| Crystal | Symmetry | System | experimental value | Functional | Result |
|---|---|---|---|---|---|
| Cs₂KAt₃ | P-3m1 | - | - | HSE | cell parameter a 5.477 Å; cell length c 13.53 Å; density 4.418 g/cm3; mean nearest-neighbor separation 3.847 Å; average distance from K to its 6 nearest neighbors 3.729 Å |
| MoSeTe | R3m | -3% biaxial strain in the (0001) plane | - | rev-vdW-DF2 | cell parameter a 3.323 Å; cell length c 20.66 Å; density 7.629 g/cm3; mean nearest-neighbor separation 2.588 Å; shortest center-to-vertex distance in the Mo coordination polyhedron 2.526 Å; maximum first-shell Mo–neighbour separation r_max 2.713 Å |
| In₂SnSTe₂ | P3m1 | - | - | GGA-PBEsol | cell parameter a 4.283 Å; cell length c 10.32 Å; density 6.438 g/cm3; mean nearest-neighbor separation 2.949 Å |
| LaSc₂NO₂ | P-3m1 | - | - | r²SCAN | cell parameter a 3.237 Å; cell length c 8.533 Å; density 5.895 g/cm3; mean nearest-neighbor separation 2.275 Å |
| Ba2CN2BrI | Cm | at 6 GPa | - | r²SCAN | cell parameter a 10.60 Å; b lattice parameter 4.638 Å; cell length c 7.086 Å; density 5.003 g/cm3; mean nearest-neighbor separation 2.221 Å; shortest center-to-vertex distance in the Br coordination polyhedron 3.263 Å |
| Ti6InBi | Pm-3 | - | - | r²SCAN | cell parameter a 5.267 Å; density 6.942 g/cm3; mean nearest-neighbor separation 2.685 Å |
| NbCoNiAl | F-43m | at 1.5 GPa | - | r²SCAN | cell parameter a 5.947 Å; density 7.503 g/cm3; mean nearest-neighbor separation 2.575 Å; shortest center-to-vertex distance in the Al coordination polyhedron 2.575 Å; maximum first-shell Al–neighbour separation r_max 2.575 Å; volumetric strain -0.788 % |
| MoAs₂ | C2/m | +1.6% biaxial strain in the (001) plane | MoAs2 (monoclinic, C2/m): a = 9.064, c = 7.718 Å (single crystal, X-ray diffraction, on the paper's own axes) | r²SCAN | cell parameter a 9.214 Å; b lattice parameter 3.379 Å; cell length c 7.699 Å; density 7.849 g/cm3; mean nearest-neighbor separation 2.570 Å; shortest center-to-vertex distance in the As coordination polyhedron 2.480 Å |
| Ca₂SSe | R-3m | -0.75% biaxial strain in the (0001) plane | - | r²SCAN | cell parameter a 4.086 Å; cell length c 20.29 Å; density 3.247 g/cm3; mean nearest-neighbor separation 2.885 Å; shortest center-to-vertex distance in the Ca coordination polyhedron 2.868 Å; maximum first-shell Ca–neighbour separation r_max 2.937 Å |
| ScAl₃N₄ | R3m | -0.75% biaxial strain in the (0001) plane | - | r²SCAN | cell parameter a 3.142 Å; cell length c 31.58 Å; density 3.356 g/cm3; mean nearest-neighbor separation 1.910 Å; shortest center-to-vertex distance in the Al coordination polyhedron 1.886 Å; maximum first-shell Al–neighbour separation r_max 1.917 Å |
| Y₂ScInN₄ | Cmmm | -3% uniaxial strain along [010] | - | r²SCAN | cell parameter a 6.771 Å; b lattice parameter 9.243 Å; cell length c 3.398 Å; density 6.147 g/cm3; mean nearest-neighbor separation 2.298 Å; shortest center-to-vertex distance in the In coordination polyhedron 2.364 Å |
| TlGaCl₂F₄ | C2/m | - | - | r²SCAN | cell parameter a 9.748 Å; b lattice parameter 6.342 Å; cell length c 4.930 Å; density 5.298 g/cm3; mean nearest-neighbor separation 2.056 Å; conventional-cell β 120.0 ° |